DFT results

We ran DFT (LDA) on Hf₂TiSiO₈ (No. 119) (under biaxial strain of +2% in the (001) plane) and found that its lattice constant a is 6.750 Å, its lattice constant c is 6.036 Å, its density is 6.774 g/cm³, its mean distance to the nearest neighbour is 1.783 Å, its shortest distance from Ti to its first shell of neighbours is 1.781 Å and its longest distance from Ti to its first shell of neighbours is 1.781 Å.

We ran PBE+D3(BJ) on ordered W₀.₅Mo₀.₅Se₀.₂₅S₁.₇₅ (No. 8) (under biaxial strain of +1% in the (100) plane) and found that its lattice constant a is 24.92 Å, its lattice constant b is 3.198 Å, its lattice constant c is 5.536 Å, its density is 6.662 g/cm³, its mean distance to the nearest neighbour is 2.420 Å and its shortest distance from W to its first shell of neighbours is 2.406 Å.

When ordered Mg₀.₁₂₅Zn₀.₈₇₅O (No. 6) is calculated with DFT-PBEsol, the lattice constant a is 5.575 Å, the lattice constant b is 3.230 Å, the lattice constant c is 10.69 Å, the density is 5.345 g/cm³, the mean distance to the nearest neighbour is 1.971 Å and the β of the conventional cell is 100.2 °.

We ran DFT-r2SCAN on CaPbHf₂O₆ (No. 38) (pressure: 2.5 GPa) and found that its lattice constant a is 4.086 Å, its lattice constant b is 8.027 Å, its lattice constant c is 8.103 Å, its density is 8.749 g/cm³, its mean distance to the nearest neighbour is 2.124 Å and its shortest distance from Hf to its first shell of neighbours is 2.008 Å.

We ran DFT-PBEsol on ordered LiTa₀.₅Nb₀.₅O₃ (No. 148) (under biaxial strain of +0.8% in the (0001) plane) and found that its lattice constant a is 5.207 Å, its lattice constant c is 13.65 Å, its density is 5.965 g/cm³, its mean distance to the nearest neighbour is 1.989 Å, its shortest distance from Li to its first shell of neighbours is 2.014 Å and its longest distance from Li to its first shell of neighbours is 2.014 Å.

We ran DFT-PBE on ordered Zr₀.₅Ti₀.₅N (No. 166) and found that its lattice constant a is 3.140 Å, its lattice constant c is 15.30 Å, its density is 6.372 g/cm³, its mean distance to the nearest neighbour is 2.194 Å, its shortest distance from N to its first shell of neighbours is 2.170 Å and its longest distance from N to its first shell of neighbours is 2.264 Å.

We ran DFT-PBE on TiMo₂NiGe₈ (No. 6) (under biaxial strain of -2% in the (010) plane) and found that its lattice constant a is 6.458 Å, its lattice constant b is 3.554 Å, its lattice constant c is 8.326 Å, its density is 7.668 g/cm³, its mean distance to the nearest neighbour is 2.554 Å and its shortest distance from Ti to its first shell of neighbours is 2.569 Å.

We ran DFT-PBEsol on Y₂ScAlO₆ (No. 187) (pressure: 6 GPa) and found that its lattice constant a is 3.473 Å, its lattice constant c is 11.60 Å, its density is 4.739 g/cm³, its mean distance to the nearest neighbour is 1.988 Å, its shortest distance from Al to its first shell of neighbours is 1.776 Å and its longest distance from Al to its first shell of neighbours is 1.776 Å.

When ordered Ge₂.₅Si₀.₅N₄ (No. 82) (under biaxial strain of +1.5% in the (001) plane) is calculated with DFT-PBE, the lattice constant a is 6.935 Å, the lattice constant c is 6.659 Å, the density is 5.219 g/cm³, the mean distance to the nearest neighbour is 1.825 Å, the shortest distance from Si to its first shell of neighbours is 1.770 Å and the longest distance from Si to its first shell of neighbours is 1.770 Å.

We ran DFT-r2SCAN on ordered Na₀.₅Li₀.₅Pd₃ (No. 12) (under biaxial strain of +2% in the (001) plane) and found that its lattice constant a is 9.045 Å, its lattice constant b is 3.962 Å, its lattice constant c is 7.567 Å, its density is 9.099 g/cm³, its mean distance to the nearest neighbour is 2.692 Å and its shortest distance from Li to its first shell of neighbours is 2.663 Å.

We ran DFT-PBEsol on CdZn₂O₃ (No. 44) (under biaxial strain of -0.75% in the (001) plane) and found that its lattice constant a is 3.277 Å, its lattice constant b is 9.939 Å, its lattice constant c is 4.786 Å, its density is 6.204 g/cm³, its mean distance to the nearest neighbour is 1.998 Å and its shortest distance from Zn to its first shell of neighbours is 1.956 Å.

When Ba₂FeMoSe₆ (No. 87) is calculated with DFT-PBEsol (remark: doubtful), the lattice constant a is 6.445 Å, the lattice constant c is 11.82 Å, the density is 6.087 g/cm³, the mean distance to the nearest neighbour is 2.610 Å, the shortest distance from Se to its first shell of neighbours is 2.355 Å and the longest distance from Se to its first shell of neighbours is 2.677 Å.

When a 2D sheet of HfSeTe is calculated with DFT-PBEsol, the lattice constant a is 3.791 Å, the mean distance to the nearest neighbour is 2.719 Å, the height between the outermost atoms is 3.343 Å, the shortest distance from Te to its first shell of neighbours is 2.874 Å and the longest distance from Te to its first shell of neighbours is 2.874 Å.

We ran DFT-PBE on SnSi4C2Ge3 (Cm) (-1% uniaxial strain along [001]) and found that its lattice constant a is 12.37 Å, its lattice constant b is 3.592 Å, its lattice constant c is 8.883 Å, its density is 4.537 g/cm³, its mean distance to the nearest neighbour is 2.098 Å and its shortest distance from Sn to its first shell of neighbours is 2.247 Å.

When ZrTi₂MoN₄ (No. 160) (pressure: 3 GPa) is calculated with DFT-PBE, the lattice constant a is 3.070 Å, the lattice constant c is 30.13 Å, the density is 6.867 g/cm³, the mean distance to the nearest neighbour is 2.151 Å, the shortest distance from Ti to its first shell of neighbours is 2.111 Å and the longest distance from Ti to its first shell of neighbours is 2.156 Å.

When β-tetraphosphorus pentasulfide is calculated with r2SCAN+D3(BJ), the lattice constant a is 6.360 Å, the lattice constant b is 10.85 Å, the lattice constant c is 6.598 Å, the density is 2.305 g/cm³, the mean distance to the nearest neighbour is 2.107 Å and the β of the conventional cell is 115.9 °. Experiment gives it a density of 2.26 g/cm³ (β, single crystal, X-ray density, X-ray diffraction).

When Ge₃Si₂C₇ (No. 8) (under biaxial strain of +2.4% in the (100) plane) is calculated with DFT-PBE, the lattice constant a is 18.43 Å, the lattice constant b is 2.933 Å, the lattice constant c is 5.196 Å, the density is 4.241 g/cm³, the mean distance to the nearest neighbour is 1.736 Å and the shortest distance from Ge to its first shell of neighbours is 1.914 Å.

We ran DFT-PBEsol on PrAu₂Al₂ (No. 129) (under biaxial strain of -0.75% in the (110) plane) and found that its lattice constant a is 4.370 Å, its lattice constant c is 10.30 Å, its density is 9.942 g/cm³, its mean distance to the nearest neighbour is 2.673 Å, its shortest distance from Au to its first shell of neighbours is 2.468 Å and its longest distance from Au to its first shell of neighbours is 2.565 Å.

We ran DFT-PBEsol on ordered Ga₀.₅Al₀.₅P₀.₅As₀.₅ (No. 160) (under biaxial strain of -0.5% in the (112̄0) plane) and found that its lattice constant a is 3.921 Å, its lattice constant c is 19.18 Å, its density is 3.935 g/cm³, its mean distance to the nearest neighbour is 2.378 Å, its shortest distance from Ga to its first shell of neighbours is 2.355 Å and its longest distance from Ga to its first shell of neighbours is 2.425 Å.

We ran DFT-r2SCAN on ordered Hf₀.₂₅Ti₀.₂₅Zr₀.₅O₂ (No. 121) (under biaxial strain of +1.5% in the (001) plane) and found that its lattice constant a is 5.109 Å, its lattice constant c is 10.34 Å, its density is 6.605 g/cm³, its mean distance to the nearest neighbour is 1.993 Å, its shortest distance from Zr to its first shell of neighbours is 2.072 Å and its longest distance from Zr to its first shell of neighbours is 2.072 Å.

We ran PBE+D3(BJ) on ReSSe (No. 186) (pressure: 1 GPa) and found that its lattice constant a is 3.114 Å, its lattice constant c is 12.47 Å, its density is 9.425 g/cm³, its mean distance to the nearest neighbour is 2.433 Å, its shortest distance from Se to its first shell of neighbours is 2.573 Å and its longest distance from Se to its first shell of neighbours is 2.573 Å.

When Mo2Ru2CN3 (P3m1) (at 12 GPa) is calculated with DFT-r2SCAN, the lattice constant a is 2.861 Å, the lattice constant c is 11.21 Å, the density is 9.360 g/cm³, the mean distance to the nearest neighbour is 2.041 Å, the shortest distance from C to its first shell of neighbours is 2.036 Å and the longest distance from C to its first shell of neighbours is 2.240 Å.

When In₆AlP₄As₃ (No. 160) (+0.5% uniaxial strain parallel to [0001]) is calculated with DFT-PBEsol, the lattice constant a is 4.172 Å, the lattice constant c is 72.10 Å, the density is 4.879 g/cm³, the mean distance to the nearest neighbour is 2.533 Å, the shortest distance from Al to its first shell of neighbours is 2.366 Å and the longest distance from Al to its first shell of neighbours is 2.496 Å.

When AuTe₂Cl (No. 63) (pressure: 1 GPa) is calculated with DFT-PBE, the lattice constant a is 4.097 Å, the lattice constant b is 12.25 Å, the lattice constant c is 8.725 Å, the density is 7.395 g/cm³, the mean distance to the nearest neighbour is 2.814 Å and the shortest distance from Te to its first shell of neighbours is 2.709 Å. Experiment gives AuTe2Cl (Cmcm) a = 4.02, b = 11.867, c = 8.773 Å (diffraction, on the paper's own axes).